DFT results

Compound & Space group & Case & measured & Functional & Remark & Result \\
\hline
LuIn₃ & Pm3̄m, no. 221 & in the LaIn₃ lattice & - & PBE & - & polycrystalline shear modulus in the Voigt-Reuss-Hill approximation 11.81 GPa; polycrystalline Young's modulus (Hill) 31.09 GPa; elastic stiffness constant C11 44.18 GPa; elastic stiffness constant C12 20.33 GPa; elastic stiffness constant C44 11.73 GPa; Poisson's ratio (Hill) 0.317 \\
TaNbBi2 & Cm & - & - & PET-OMat-S (machine-learned potential) & - & polycrystalline shear modulus in the Voigt-Reuss-Hill approximation 31.55 GPa; polycrystalline Young's modulus (Hill) 86.38 GPa; Poisson's ratio (Hill) 0.369; isotropic aggregate VP 3.514 km s⁻¹; transverse acoustic velocity vT in polycrystalline form 1.601 km s⁻¹; Debye temperature ΘD from the average sound velocity 188.0 K \\
YLuO₃ & P3m1, no. 156 & - & - & MACE-MPA-0 (machine-learned potential) & - & polycrystalline shear modulus in the Voigt-Reuss-Hill approximation 49.01 GPa; polycrystalline Young's modulus (Hill) 133.0 GPa; elastic stiffness constant C11 263.8 GPa; elastic stiffness constant C12 148.3 GPa; elastic stiffness constant C13 104.1 GPa; elastic stiffness constant C33 191.9 GPa \\
Sn2Ge2Se3Te & P4/mmm & - & - & PET-OMAD-S (machine-learned potential) & - & polycrystalline shear modulus in the Voigt-Reuss-Hill approximation 23.63 GPa; polycrystalline Young's modulus (Hill) 60.77 GPa; elastic stiffness constant C11 132.5 GPa; elastic stiffness constant C12 4.91 GPa; elastic stiffness constant C13 6.76 GPa; elastic stiffness constant C33 123.9 GPa \\
rock-salt CrN & Fm-3m & - & Young's modulus = 400 GPa (298 K); CrN (Fm-3m): C11 = 540 GPa (film, X-ray diffraction strain analysis of a polycrystalline coating), Poisson's ratio = 0.22 (film) & PET-OMat-S (machine-learned potential) & not the ground state & polycrystalline shear modulus in the Voigt-Reuss-Hill approximation 136.1 GPa; polycrystalline Young's modulus (Hill) 333.3 GPa; elastic stiffness constant C11 454.4 GPa; elastic stiffness constant C12 75.72 GPa; elastic stiffness constant C44 108.8 GPa; Poisson's ratio (Hill) 0.225 \\
FePd3 & Pmmm & - & - & PET-OMat-S (machine-learned potential) & - & polycrystalline shear modulus in the Voigt-Reuss-Hill approximation 54.54 GPa; polycrystalline Young's modulus (Hill) 143.9 GPa; Poisson's ratio (Hill) 0.320; isotropic aggregate VP 4.400 km s⁻¹; transverse acoustic velocity vT in polycrystalline form 2.265 km s⁻¹; Debye temperature ΘD from the average sound velocity 308.6 K \\
HgCuSTe & P3m1, no. 156 & - & - & MACE-MPA-0 (machine-learned potential) & - & polycrystalline shear modulus in the Voigt-Reuss-Hill approximation 12.51 GPa; polycrystalline Young's modulus (Hill) 34.47 GPa; elastic stiffness constant C11 56.37 GPa; elastic stiffness constant C12 38.98 GPa; elastic stiffness constant C13 37.34 GPa; elastic stiffness constant C33 94.45 GPa \\
FeTaO₂S₂ & P2/m, no. 10 & - & - & PET-OMat-S (machine-learned potential) & - & polycrystalline shear modulus in the Voigt-Reuss-Hill approximation 48.26 GPa; polycrystalline Young's modulus (Hill) 126.5 GPa; largest normal-mode wavenumber at the simulation cell's Brillouin-zone center 650.9 cm^-1; Poisson's ratio (Hill) 0.310; isotropic aggregate VP 5.396 km s⁻¹; transverse acoustic velocity vT in polycrystalline form 2.831 km s⁻¹ \\
MgZnBr₄ & P2/m, no. 10 & - & - & MACE-MPA-0+D3(BJ) (machine-learned potential) & - & polycrystalline shear modulus in the Voigt-Reuss-Hill approximation 13.18 GPa; polycrystalline Young's modulus (Hill) 33.48 GPa; Poisson's ratio (Hill) 0.270 \\
cubic ZrO2 & Fm-3m & - & Young's modulus = 200 GPa (cubic, ceramic, 293 K), C11 = 410 GPa (cubic, single crystal), C12 = 110 GPa (cubic, single crystal, Y2O3-stabilised, 4-20 wt% Y2O3), C44 = 60 GPa (cubic, single crystal); ZrO2 (baddeleyite, P21/c): shear modulus = 97 GPa & PBEsol & - & polycrystalline shear modulus in the Voigt-Reuss-Hill approximation 111.1 GPa; polycrystalline Young's modulus (Hill) 290.9 GPa; elastic stiffness constant C11 550.3 GPa; elastic stiffness constant C12 107.2 GPa; elastic stiffness constant C44 67.22 GPa \\
magnesium silicide & Fm3̄m, no. 225 & - & shear modulus = 47.6 GPa (Voigt average from measured stiffnesses), Young's modulus = 120 GPa (antifluorite), C11 = 121 GPa (single crystal, 298 K, adiabatic), C12 = 22 GPa, C44 = 46.4 GPa, Poisson's ratio = 0.18 & SevenNet-l3i5 (machine-learned potential) & - & polycrystalline shear modulus in the Voigt-Reuss-Hill approximation 24.96 GPa; polycrystalline Young's modulus (Hill) 65.42 GPa; elastic stiffness constant C11 90.84 GPa; elastic stiffness constant C12 40.80 GPa; elastic stiffness constant C44 24.93 GPa; Poisson's ratio (Hill) 0.310 \\
BaPbZr2O6 & Cmcm & - & - & MACE-MPA-0 (machine-learned potential) & - & polycrystalline shear modulus in the Voigt-Reuss-Hill approximation 70.56 GPa; polycrystalline Young's modulus (Hill) 173.5 GPa; Poisson's ratio (Hill) 0.229; isotropic aggregate VP 5.415 km s⁻¹; transverse acoustic velocity vT in polycrystalline form 3.210 km s⁻¹; Debye temperature ΘD from the average sound velocity 428.2 K \\
InGaAlP3 & Imm2 & - & - & GFN1-xTB (tight binding) & - & polycrystalline shear modulus in the Voigt-Reuss-Hill approximation 33.39 GPa; polycrystalline Young's modulus (Hill) 86.73 GPa; total energy with respect to the P3m1 structure (form 1) -29.46 meV/atom \\
Mg₃Hg₅Se₂Te₆ & R3m, no. 160 & - & - & PET-OMat-S (machine-learned potential) & - & polycrystalline shear modulus in the Voigt-Reuss-Hill approximation 13.16 GPa; polycrystalline Young's modulus (Hill) 35.09 GPa; Poisson's ratio (Hill) 0.333; isotropic aggregate VP 2.945 km s⁻¹; transverse acoustic velocity vT in polycrystalline form 1.474 km s⁻¹; Debye temperature ΘD from the average sound velocity 151.6 K \\
Mg₂ScTa & Pmm2, no. 25 & - & - & PET-OMat-S (machine-learned potential) & - & polycrystalline shear modulus in the Voigt-Reuss-Hill approximation 29.44 GPa; polycrystalline Young's modulus (Hill) 77.40 GPa \\
Sr4Te3Se & Pm-3m & on the lattice of Ca4Te3Se & - & SevenNet-0 (machine-learned potential) & - & polycrystalline shear modulus in the Voigt-Reuss-Hill approximation 24.71 GPa; polycrystalline Young's modulus (Hill) 66.51 GPa; elastic stiffness constant C11 148.1 GPa; elastic stiffness constant C12 33.87 GPa; elastic stiffness constant C44 12.97 GPa; Poisson's ratio (Hill) 0.346 \\
Mg₄GeSiO₈ & F4̄3m, no. 216 & in the Mg₄SnSiO₈ lattice & - & MACE-MPA-0+D3(BJ) (machine-learned potential) & - & polycrystalline shear modulus in the Voigt-Reuss-Hill approximation 92.44 GPa; polycrystalline Young's modulus (Hill) 224.1 GPa; elastic stiffness constant C11 226.4 GPa; elastic stiffness constant C12 81.54 GPa; elastic stiffness constant C44 108.8 GPa; Poisson's ratio (Hill) 0.212 \\
LiMgPdSn & F4̄3m, no. 216 & - & - & MACE-MPA-0 (machine-learned potential) & - & polycrystalline shear modulus in the Voigt-Reuss-Hill approximation 33.03 GPa; polycrystalline Young's modulus (Hill) 85.87 GPa; elastic stiffness constant C11 90.95 GPa; elastic stiffness constant C12 61.85 GPa; elastic stiffness constant C44 56.63 GPa; Poisson's ratio (Hill) 0.300 \\
Ta₆TiSiC₄ & P6̄m2, no. 187 & - & - & MACE-MPA-0 (machine-learned potential) & - & polycrystalline shear modulus in the Voigt-Reuss-Hill approximation 102.2 GPa; polycrystalline Young's modulus (Hill) 271.6 GPa; elastic stiffness constant C11 423.1 GPa; elastic stiffness constant C12 189.9 GPa; elastic stiffness constant C13 194.7 GPa; elastic stiffness constant C33 371.9 GPa \\
In3P2As & Imm2 & - & - & PBEsol & - & polycrystalline shear modulus in the Voigt-Reuss-Hill approximation 30.32 GPa; polycrystalline Young's modulus (Hill) 78.33 GPa; Poisson's ratio (Hill) 0.292; calculated Vickers hardness (empirical relation) 4.578 GPa; isotropic aggregate VP 4.513 km s⁻¹ \\
HfTiI₈ & P2, no. 3 & - & - & PET-MAD-S 1.6+D3(BJ) (machine-learned potential) & - & polycrystalline shear modulus in the Voigt-Reuss-Hill approximation 8.23 GPa; polycrystalline Young's modulus (Hill) 20.28 GPa \\
VCoSi & F-43m & - & - & MACE-MPA-0 (machine-learned potential) & - & polycrystalline shear modulus in the Voigt-Reuss-Hill approximation 73.23 GPa; polycrystalline Young's modulus (Hill) 195.0 GPa; elastic stiffness constant C11 286.5 GPa; elastic stiffness constant C12 146.4 GPa; elastic stiffness constant C44 75.43 GPa; Poisson's ratio (Hill) 0.332 \\
MnZn & Pm-3m & - & - & PBEsol & doubtful & polycrystalline shear modulus in the Voigt-Reuss-Hill approximation 46.22 GPa; polycrystalline Young's modulus (Hill) 124.4 GPa; elastic stiffness constant C11 143.4 GPa; Poisson's ratio (Hill) 0.345 \\
β-tin telluride & - & - & shear modulus = 19.7 GPa (ultrasonic pulse echo), Young's modulus = 51.2 GPa (ultrasonic pulse echo), C11 = 112.5 GPa (298 K), C12 = 2.1 GPa (cubic, 293 K), C44 = 11.72 GPa (298 K), Poisson's ratio = 0.267 (isotropic average of measured elastic constants) & PBE & - & polycrystalline shear modulus in the Voigt-Reuss-Hill approximation 27.53 GPa; polycrystalline Young's modulus (Hill) 67.33 GPa; elastic stiffness constant C11 115.1 GPa; elastic stiffness constant C12 3.21 GPa; elastic stiffness constant C44 16.39 GPa; Poisson's ratio (Hill) 0.223 \\
wurtzite GaP & P63mc & - & GaP (F-43m): shear modulus = 56.5 GPa, Young's modulus = 142 GPa & GFN1-xTB (tight binding) & - & polycrystalline shear modulus in the Voigt-Reuss-Hill approximation 39.14 GPa; polycrystalline Young's modulus (Hill) 98.78 GPa; elastic stiffness constant C11 125.9 GPa; elastic stiffness constant C12 46.31 GPa; elastic stiffness constant C13 32.77 GPa; elastic stiffness constant C33 146.6 GPa \\
B2 ZnTi & - & - & - & PET-OMat-S (machine-learned potential) & - & polycrystalline shear modulus in the Voigt-Reuss-Hill approximation 50.67 GPa; polycrystalline Young's modulus (Hill) 132.0 GPa; elastic stiffness constant C11 136.9 GPa; elastic stiffness constant C12 98.65 GPa; elastic stiffness constant C44 94.89 GPa; Poisson's ratio (Hill) 0.302 \\
Ti₂IrCu & P2₁/m, no. 11 & - & - & PET-OMat-S (machine-learned potential) & - & polycrystalline shear modulus in the Voigt-Reuss-Hill approximation 56.66 GPa; polycrystalline Young's modulus (Hill) 149.8 GPa \\
Ru₂GeSi & Pmn2₁, no. 31 & - & - & MACE-MPA-0 (machine-learned potential) & - & polycrystalline shear modulus in the Voigt-Reuss-Hill approximation 107.6 GPa; polycrystalline Young's modulus (Hill) 272.9 GPa; Poisson's ratio (Hill) 0.268; isotropic aggregate VP 6.233 km s⁻¹; transverse acoustic velocity vT in polycrystalline form 3.510 km s⁻¹; Debye temperature ΘD from the average sound velocity 478.0 K \\
BiSb₇ & R3m, no. 160 & - & - & r2SCAN+D3(BJ) & - & polycrystalline shear modulus in the Voigt-Reuss-Hill approximation 25.43 GPa; polycrystalline Young's modulus (Hill) 62.65 GPa; elastic stiffness constant C11 97.10 GPa; elastic stiffness constant C12 25.61 GPa; elastic stiffness constant C13 24.08 GPa; elastic stiffness constant C33 40.39 GPa \\
CsLiTa2O6 & Fm-3m & - & - & MACE-MPA-0 (machine-learned potential) & - & polycrystalline shear modulus in the Voigt-Reuss-Hill approximation 109.7 GPa; polycrystalline Young's modulus (Hill) 272.9 GPa; Poisson's ratio (Hill) 0.244; isotropic aggregate VP 6.607 km s⁻¹; transverse acoustic velocity vT in polycrystalline form 3.844 km s⁻¹; Debye temperature ΘD from the average sound velocity 534.9 K \\
SnMoS4 & Imma & - & - & SevenNet-0 (machine-learned potential) & - & polycrystalline shear modulus in the Voigt-Reuss-Hill approximation 12.61 GPa; polycrystalline Young's modulus (Hill) 32.93 GPa; Poisson's ratio (Hill) 0.306; isotropic aggregate VP 3.280 km s⁻¹; transverse acoustic velocity vT in polycrystalline form 1.734 km s⁻¹; Debye temperature ΘD from the average sound velocity 204.0 K \\
TiSiC₂ & R3m, no. 160 & - & - & PBEsol & - & polycrystalline shear modulus in the Voigt-Reuss-Hill approximation 64.03 GPa; polycrystalline Young's modulus (Hill) 172.7 GPa; elastic stiffness constant C11 349.2 GPa; elastic stiffness constant C12 113.5 GPa; elastic stiffness constant C13 102.2 GPa \\